Q: What does DFT-r2SCAN give for orthorhombic Ba₂GdInTe₅ (Cmc2₁)?
A: The lattice constant a is 4.584 Å and the lattice constant b is 20.522 Å.
Experimentally, it has a = 4.501 Å (153 K, X-ray diffraction, on the paper's own axes).

Task: estimate the DFT-r2SCAN result for C15 LuRh2 (Fd-3m).
Answer: lattice constant a 7.415 Å
Measurements on it find a = 7.422 Å (diffraction).

Q: What does r2SCAN+D3 give for orthorhombic Ag₂GeS₃ (Cmc2₁)?
A: The lattice constant a is 11.685 Å, the lattice constant b is 7.013 Å and the lattice constant c is 6.417 Å.
In the lab, it shows a = 11.788, b = 7.075, c = 6.343 Å (300 K, synchrotron powder XRD, on the paper's own axes).

Task: estimate the AM05 result for Hf₂InC MAX phase.
Answer: lattice constant a 3.286 Å and lattice constant c 14.715 Å
Experiment gives it a = 3.3, c = 14.73 Å (MAX phase).

Q: What does DFT-HSE06 give for spinel CuV₂S₄?
A: The lattice constant a is 9.922 Å.
Measurements on it find a = 9.804 Å (spinel).

Q: What does vdW-DF-cx give for YB6 (Pm-3m)?
A: The lattice constant a is 4.092 Å.
Experiment gives it a = 4.08 Å (CaB6 type).

Task: estimate the HSEsol result for trigonal EuMg₂Sb₂ (P-3m1).
Answer: lattice constant a 4.674 Å and lattice constant c 7.670 Å
As measured, EuMg2Sb2 (P-3m1) has a = 4.695, c = 7.724 Å (X-ray diffraction).

Q: What does DFT-r2SCAN give for monoclinic KCu₄AsS₄ (P2₁)?
A: The lattice constant a is 6.508 Å, the lattice constant b is 6.386 Å and the lattice constant c is 9.587 Å.

Task: estimate the revPBE result for hcp Ho (P63/mmc).
Answer: lattice constant a 3.641 Å and lattice constant c 5.650 Å
As measured, Ho (P63/mmc) has a = 3.578, c = 5.626 Å (hcp).

Task: estimate the r2SCAN+rVV10 result for K2AgVS4 (Fddd).
Answer: lattice constant a 5.765 Å, lattice constant b 12.811 Å and lattice constant c 21.943 Å
Experiment gives K2AgVS4 (Fddd) a = 5.807, b = 12.939, c = 22.296 Å (diffraction, on the paper's own axes).

Task: estimate the HSEsol result for cubic Na₂WO₄.
Answer: lattice constant a 9.057 Å
Experimentally, it has a = 9.13 Å (298 K, time-of-flight neutron powder diffraction).

Task: estimate the DFT (LDA) result for monoclinic KZn₄(BO₃)₃ (P2/c).
Answer: lattice constant a 6.819 Å, lattice constant b 4.941 Å, lattice constant c 12.226 Å and cell angle β 92.60 degrees

Task: estimate the AM05 result for CuCrO2 (R-3m).
Answer: lattice constant a 2.898 Å and lattice constant c 17.284 Å
As measured, it has a = 2.975, c = 17.103 Å (polycrystal, XRD).

Task: estimate the PBE0 result for fcc Ca (Fm-3m).
Answer: lattice constant a 5.591 Å
Experiment gives it a = 5.582 Å (fcc).

Q: What does BEEF-vdW give for α-Al₂O₃?
A: The lattice constant a is 4.813 Å and the lattice constant c is 13.124 Å.
In the lab, it shows a = 4.759, c = 12.991 Å (trigonal, 300 K).

Q: What does PBE+D3 give for monoclinic NaH₃Se₂O₆ (P2₁/c)?
A: The lattice constant a is 5.770 Å, the lattice constant b is 4.831 Å, the lattice constant c is 11.628 Å and the cell angle β is 118.36 degrees.